Simulation summary

At the HSE06 level, lithium iodide (LiI) [Im3̄, #204] shows a theoretical band gap of 5.5 eV. When LiI (Fm-3m) is measured, the optical gap is 5.94 eV (lowest exciton peak).